{"formula": "CdZnO2", "sg": "Pmc21", "case": "(010) surface, 12.0 Å film", "xc": "MACE-MPA-0+D3(BJ) (machine-learned potential)", "surface energy [J/m2]": 1.0}
{"formula": "Cd2SSe", "sg": "R-3m", "case": "(11-20) surface, 7.8 Å film", "xc": "DFT (PBEsol)", "electron affinity [eV]": 5.0}
{"formula": "zinc-blende GaN(110) surface", "case": "9.7 Å film", "xc": "DFT-LDA", "surface energy [J/m2]": 2.1}
{"formula": "In6P5As", "sg": "R3", "xc": "PET-OMAD-S (machine-learned potential)", "formation energy [eV/atom]": -0.2}
{"formula": "3R-AlAgO2", "xc": "DFT-LDA", "theoretical smallest direct gap [eV]": 2.790}
{"formula": "Ni3CoZr2Si4", "sg": "C222", "xc": "SevenNet-l3i5 (machine-learned potential)", "bulk modulus [GPa]": 185}
{"formula": "AlY3N4(11-20) surface", "sg": "R-3m", "case": "6.7 Å film", "xc": "HSEsol", "theoretical smallest direct gap [eV]": 1.860}
{"formula": "monoclinic HfO2", "sg": "P2_1/c", "xc": "PET-OMat-S (machine-learned potential)", "volume [Å³/atom]": 12, "experiment": "volume = 11.53 Å³/atom (diffraction)"}
{"formula": "AlGaP2(11-20) surface", "sg": "P3m1", "case": "3.9 Å film", "xc": "DFT (PBE)", "electron affinity [eV]": 3.8}
{"formula": "TiZrGe2Si2(100) surface", "sg": "C2", "case": "6.6 Å film", "xc": "DFT-LDA", "work function [eV]": 4.4}
{"formula": "Nb2Ag2N3F3", "sg": "C2", "xc": "r2SCANh", "theoretical widest gap near the Fermi level [eV]": 2.122, "theoretical gap between filled and empty levels [eV]": 2.122}
{"formula": "TaWS4", "sg": "P-6m2", "case": "Cr substituting for W, 1 in 4", "xc": "PBE+D3(BJ)", "remark": "doubtful", "lattice constant a [Å]": 3.216, "lattice constant c [Å]": 11.99, "mean distance from the doped site to its 6 nearest neighbours [Å]": 2.346, "change in volume per atom [%]": -1.030}
{"formula": "CsRbSb2O6", "sg": "Fm-3m", "xc": "DFT-LDA", "remark": "doubtful", "density of states within about 0.4 eV of the Fermi level [states/eV per atom]": 0.185}
{"formula": "In3SbBi2", "sg": "P3m1", "case": "Ge replacing In (Ge_In) (next to 1 Bi and 3 Sb), 8.33% Ge", "xc": "revPBE", "density of states within about 0.4 eV of the Fermi level [states/eV per atom]": 0.172}
{"formula": "TiVMn2B2", "sg": "Fmm2", "xc": "revTPSS", "remark": "doubtful: it includes the strain energy of another functional's geometry", "energy of mixing from VMnB and TiMnB in the Fmmm structure [meV/atom]": 9.342}
{"formula": "cubic K3Sb(110) surface", "case": "17.4 Å film", "xc": "PBEsol+D3(BJ)", "electron affinity [eV]": 2.2, "experiment": "K3Sb (cubic, Fm-3m): electron affinity = 0.9 eV (p-type photocathode)"}